First-principles data

tetragonal MgAu$_2$Zn in P4/mmm by HSE06 (remark: doubtful: it includes the strain energy of another functional's geometry) => formation energy per atom -0.42 eV per atom
tetragonal Ti$_2$HfBi in P4/mmm by LDA => formation energy per atom -0.18 eV per atom
tetragonal Sc$_3$In$_2$Al in P4/mmm by r²SCAN => formation energy per atom -0.53 eV per atom
orthorhombic vanadium disilicide (VSi$_2$) in Fddd by PBEsol => formation energy per atom -0.57 eV per atom; vs experimental value: VSi2 (P6222): formation enthalpy = -122 kJ/mol (298 K, Knudsen effusion mass spectrometry)
orthorhombic Li$_2$SOH$_2$ in Pmn2$_1$ by PBEsol => formation energy per atom -1.17 eV per atom
Pt3Ir3GeSi2 in P-62m by HSE06 => formation energy per atom -0.38 eV per atom
orthorhombic AuBO$_2$ in Fmmm by N12 => formation energy per atom -1.39 eV per atom
cubic RhNi$_3$Al$_4$ in Im$\bar{3}$m by LAK => formation energy per atom -0.71 eV per atom
hexagonal Zr$_3$Ti$_3$Ge$_2$Si in P$\bar{6}$2m by HSE06 => formation energy per atom -0.89 eV per atom
hexagonal bismuth tellurochloride (BiTeCl) in P6$_3$mc by PET-OMAD-S+D3(BJ) (machine-learned potential) => formation energy per atom -0.61 eV per atom; vs experimental value: formation enthalpy = -165.2 kJ/mol (298 K, from decomposition vapour pressure data)
trigonal SrMg$_2$S$_3$ in P$\bar{3}$m1 by OFR2 => formation energy per atom -1.74 eV per atom
trigonal ZrSn$_5$O$_3$ in P31m by PBEsol => formation energy per atom -1.00 eV per atom
rhombohedral In$_3$GaAsSb$_3$ in R3m by LDA => formation energy per atom -0.12 eV per atom
hexagonal PtAl$_6$Ge$_2$ in P$\bar{6}$2m by HSE06 (remark: doubtful: it includes the strain energy of another functional's geometry) => formation energy per atom -0.31 eV per atom
trigonal Ga$_4$AlBAs$_6$ in P3m1 by r²SCAN => formation energy per atom -0.32 eV per atom
hexagonal PrAuGe in P6$_3$mc by PBEsol => formation energy per atom -0.81 eV per atom
Cs4KRb3Te4 in P-43m, cubic by PBEsol => formation energy per atom -1.00 eV per atom
PtRuCuAl3 in Pmm2 by PET-OMAD-S (machine-learned potential) => formation energy per atom -0.21 eV per atom
In3AlGa2P5Bi in Cm by PET-OMAD-S+D3(BJ) (machine-learned potential) => formation energy per atom -0.17 eV per atom
LuSbCl6 in C2 by PBEsol+D3(BJ) => formation energy per atom -1.87 eV per atom
trigonal In$_2$AlNAs$_2$ in P3m1 by LDA => formation energy per atom -0.12 eV per atom
tetragonal CsLi$_2$TeBr in I4mm by r²SCAN-L => formation energy per atom -1.47 eV per atom
tetragonal CsCdP in P4/nmm by PBEsol => formation energy per atom -0.37 eV per atom
orthorhombic Na$_2$PbBr$_4$ in Cmmm by r²SCAN => formation energy per atom -1.58 eV per atom
trigonal TaTiSiC$_3$ in P3m1 by HSE06 => formation energy per atom -0.10 eV per atom
hexagonal KInO$_2$ in P6$_3$/mmc by PBEsol => formation energy per atom -1.67 eV per atom
3R-copper aluminum oxide by PBEsol => formation energy per atom -2.16 eV per atom
CsKPdGe2 in P-6m2 by MACE-MPA-0 (machine-learned potential) => formation energy per atom 0.00 eV per atom
orthorhombic Ti$_2$Co$_2$Cu in Immm by PET-OMat-S (machine-learned potential) => formation energy per atom -0.23 eV per atom
monoclinic Ba$_2$Ag$_2$Bi$_2$Se$_5$S in Pm by HSE06 => formation energy per atom -0.99 eV per atom
BaIrTe in P-6m2 by PET-OMat-S (machine-learned potential) => formation energy per atom -0.65 eV per atom
tetragonal Pt$_5$CdP in P4/mmm by HSE06 (remark: doubtful: it includes the strain energy of another functional's geometry) => formation energy per atom -0.51 eV per atom